At the r²SCAN+U level, tetragonal Ba2InMoO6 (#139) shows a largest spin moment within a sphere of 0.52 μB.
In the lab, Li2Co(SO4)2 (P21/c) shows an ordered moment of 3.33 μB (for Co, 1.85 K, neutron powder diffraction). At the r²SCAN+U level, Li2Co(SO4)2 (P21/c) shows a largest spin moment within a sphere of 2.65 μB, a mean spin splitting in the top 1 eV of filled states of 0.017 eV, a mean spin splitting in the bottom 1 eV of empty states of 0.005 eV and a best other order less best altermagnet of 0.4 meV per magnetic atom.
As measured, Cu2Fe2Ge4O13 (P21/m) has an ordered moment of 3.62 μB (monoclinic, antiferromagnetic state, for Fe, 1.5 K, neutron diffraction). At the r²SCAN+U level, monoclinic Cu2Fe2Ge4O13 (#11) shows a largest spin moment within a sphere of 4.00 μB and a best other order less best altermagnet of -14 meV per magnetic atom.
At the r2SCAN meta-GGA level, monoclinic AgWO4 (#13) shows a largest spin moment within a sphere of 0.41 μB.
At the r2SCAN meta-GGA level, hexagonal V2CSe (#194) shows a largest spin moment within a sphere of 0.49 μB.
According to r2SCAN meta-GGA, MoMn3Ga2C2 (P3m1) has a largest spin moment within a sphere of 2.39 μB.
At the r²SCAN+rVV10 level, orthorhombic KNiUTe3 (#63) shows a largest spin moment within a sphere of 2.19 μB and a best other order less best altermagnet of -36 meV per magnetic atom.
According to r²SCAN+rVV10, orthorhombic Ba2UTe4 (#55) has a largest spin moment within a sphere of 2.18 μB, a mean spin splitting in the top 1 eV of filled states of 0.012 eV, a mean spin splitting in the bottom 1 eV of empty states of 0.002 eV and a best other order less best altermagnet of 1.2 meV per magnetic atom.
According to r²SCAN+rVV10, trigonal LiTl2RuCl6 (#164) has a largest spin moment within a sphere of 0.72 μB.
At the r²SCAN+U level, monoclinic Tl2CuF8 (#12) shows a largest spin moment within a sphere of 0.81 μB.
According to r2SCAN meta-GGA, monoclinic ScZrFe2Ge2C (#8) has a largest spin moment within a sphere of 2.22 μB.
According to r2SCAN meta-GGA, tetragonal ZrV4Ru5 (#123) has a largest spin moment within a sphere of 0.58 μB.
At the r²SCAN+rVV10 level, monoclinic K2TcI2Cl4 (#12) shows a largest spin moment within a sphere of 2.08 μB.
At the r2SCAN meta-GGA level, tetragonal VPd9Au2 (#123) shows a largest spin moment within a sphere of 1.41 μB.
At the r2SCAN meta-GGA level, monoclinic MnAu6Zn5 (#10) shows a largest spin moment within a sphere of 4.20 μB.
At the r²SCAN+U level, orthorhombic FrTlNiF6 (#74) shows a largest spin moment within a sphere of 1.73 μB, a mean spin splitting in the top 1 eV of filled states of 0.017 eV, a mean spin splitting in the bottom 1 eV of empty states of 0.027 eV and a best other order less best altermagnet of 0.8 meV per magnetic atom.
At the r2SCAN meta-GGA level, YVSn (P4/nmm) shows a largest spin moment within a sphere of 2.20 μB.
At the r2SCAN meta-GGA level, orthorhombic Sr2YCu4O8 (#65) shows a largest spin moment within a sphere of 0.47 μB.
According to r²SCAN+U, monoclinic CuInF5 (#15) has a largest spin moment within a sphere of 0.81 μB, a mean spin splitting in the top 1 eV of filled states of 0.043 eV, a mean spin splitting in the bottom 1 eV of empty states of 0.049 eV and a best other order less best altermagnet of -0.2 meV per magnetic atom.
According to r2SCAN meta-GGA, cubic Rb2HgPdF6 (#225) has a largest spin moment within a sphere of 1.32 μB.
According to r2SCAN meta-GGA, orthorhombic VPd3Pt (#63) has a largest spin moment within a sphere of 1.54 μB.
According to r2SCAN meta-GGA, monoclinic CmTiO3Cl (#12) has a largest spin moment within a sphere of 6.26 μB.
At the r²SCAN+U level, cubic K2MnCl6 (#225) shows a largest spin moment within a sphere of 3.16 μB.
According to r²SCAN+U, monoclinic V2OF4 (#15) has a largest spin moment within a sphere of 1.48 μB and a best other order less best altermagnet of -191 meV per magnetic atom.